DFT results

ZnMgO2 (space group R-3m, rhombohedral) / HSEsol / calculated bandgap energy 4.34 eV; vs observed: Mg0.5Zn0.5O (alloy): band gap = 4.5 eV (film, metastable solid solution)
SrAg4PBi (space group R3m) / SCAN / DOS within ~0.2 eV of EF 0.177 states/eV per atom
B4SbP3 (space group P-43m, cubic) / PET-OMAD-S (machine-learned potential) / bulk modulus B0 140 GPa
Ti2PbCaO6 (space group P4/mmm, tetragonal), at 8 GPa / DFT (PBEsol) / lattice constant a 3.830 angstrom / c-axis length 7.668 angstrom / mass per unit volume 6.480 g/cm³ / average nearest-neighbor distance ⟨dNN⟩ 2.062 angstrom / minimum first-shell coordination distance d_min of Ti 1.881 angstrom / maximum first-shell Ti–neighbour separation r_max 1.953 angstrom
InAlSc4N6 (space group C2/m, monoclinic) / DFT (PBEsol) / lattice constant a 5.467 angstrom / b 9.368 angstrom / c-axis length 5.459 angstrom / mass per unit volume 5.113 g/cm³ / average nearest-neighbor distance ⟨dNN⟩ 2.162 angstrom / β (conventional cell) 109.6 deg
GeIn2Te4, atomically thin sheet / DFT (PBE) / average in-plane Young's modulus of the sheet 70.70 N/m
Co9YSi2 (space group I41/amd, tetragonal) / DFT (PBE) / E_f -0.32 eV atom⁻¹
TiTaWMo (space group Cmm2), -1.6% biaxial strain in the (010) plane / PW91 / DOS within ~0.2 eV of EF 1.014 states/eV per atom
Zn2SSe (space group P-4m2, tetragonal) / HSE06 hybrid DFT / calculated bandgap energy 2.63 eV
BN (space group Fmm2) / rev-vdW-DF2 / average volume per atom 9.0 Å³ per atom; vs observed: BN (F-43m): volume = 5.91 Å³/atom (diffraction)
ScTe2Sb3Se (space group R3m, rhombohedral), -2% biaxial strain in the (10-10) plane / DFT (PBE) / average volume per atom 28.9 Å³ per atom
CrAgS2 (space group P-3m1, trigonal) / DFT (PBEsol) / average volume per atom 16.4 Å³ per atom; vs observed: CrAgS2 (R3m): volume = 17.93 Å³/atom (4 K, diffraction)
cubic TiPbO3 (space group Pm-3m, cubic) / revTPSS / calculated direct gap Eg,dir 1.653 eV
VO2 (space group I4/mmm, tetragonal) / revPBE / magnetic moment 0.34 μB per atom
Ba2ZrTiO6 (space group P4/mmm), started as Pmm2 / rigid-ion Morse (force field) / average volume per atom 13.8 Å³ per atom
Ga5P2As2Sb (space group R3m, rhombohedral) / GFN1-xTB (tight binding) / bulk modulus B0 61 GPa
δ-AuSn (space group P63/mmc) / PBE+D3(BJ) / average volume per atom 23.1 Å³ per atom; vs observed: volume = 22.35 Å³/atom (diffraction)
Hg4SeTe3 (space group R3m) / DFT (PBEsol) / average volume per atom 33.2 Å³ per atom
rock-salt ScAs / DFT (PBE) (remark: without LO-TO splitting) / highest phonon wavenumber at q = 0 (without LO–TO splitting) 233 cm⁻¹
CdZn3O4 (space group P3m1) / WC / average volume per atom 12.8 Å³ per atom
HfVTiO6 (space group P3m1) / PBEsol+U / DOS within ~0.2 eV of EF 0.263 states/eV per atom / spin polarization P close to the Fermi level 99.96 % / largest single-site spin moment (m_max) 1.112 μ_B
NbTi3C4 (space group R-3m), -1% biaxial strain in the (0001) plane / GFN1-xTB (tight binding) / strain energy per atom 2.685 meV atom⁻¹ / avg. in-plane stress (+ = tension) -4.961 GPa
Sn2HfSiO8 (space group R3m) / DFT (PBEsol) / hole eff. mass (directional harmonic avg.) 3.163 m₀
TiCdPAs (space group R3m, rhombohedral), +2% biaxial strain in the (0001) plane / DFT (PBE) / calculated bandgap energy 0.56 eV
ZrGeO4 (space group Cmmm) / DFT (PBE) (remark: doubtful) / static k value 26.8
Al2GaSbAs2 (space group I-4m2, tetragonal) / HSE06@PBE / calculated direct gap Eg,dir 1.452 eV
Ga2SeS (space group P-6m2, hexagonal) / PBE+D3(BJ) / calculated direct gap Eg,dir 1.044 eV
CoSn3 (space group P42/mnm) / DFT (PBE) / E_f 0.14 eV atom⁻¹
CdTe (space group P6422, hexagonal), +1% uniaxial strain along [0001] / Stillinger-Weber (force field) / strain energy per atom 0.275 meV atom⁻¹ / σ (uniaxial, tension positive) 0.279 GPa
FeLiPO4 (space group R-3, rhombohedral), +1.5% biaxial strain in the (0001) plane / DFT (PBE) (remark: not the ground state) / largest single-site spin moment (m_max) 3.328 μ_B / strain energy per atom 2.712 meV atom⁻¹ / avg. in-plane stress (+ = tension) 2.587 GPa; vs observed: unstrained FeLiPO4 (olivine, Pnma): ordered moment = 3.8 μB (for Fe, neutron diffraction)
PdS (space group P63mc) / MACE-MPA-0 (machine-learned potential) (remark: doubtful: it relaxed to a cell whose proportions differ from the given one's by over 8%) / shear modulus (VRH average) 5.61 GPa / E_VRH 16.46 GPa / total energy with respect to the P42/m structure 271.8 meV atom⁻¹ / νH 0.467 / longitudinal wave speed cL in a polycrystal 4.019 km s⁻¹ / polycrystalline shear wave velocity 1.006 km s⁻¹
Sr2ZrSnO6 (space group I4/m), +0.75% biaxial strain in the (001) plane / DFT (PBEsol) / conduction-band effective mass 0.51 m₀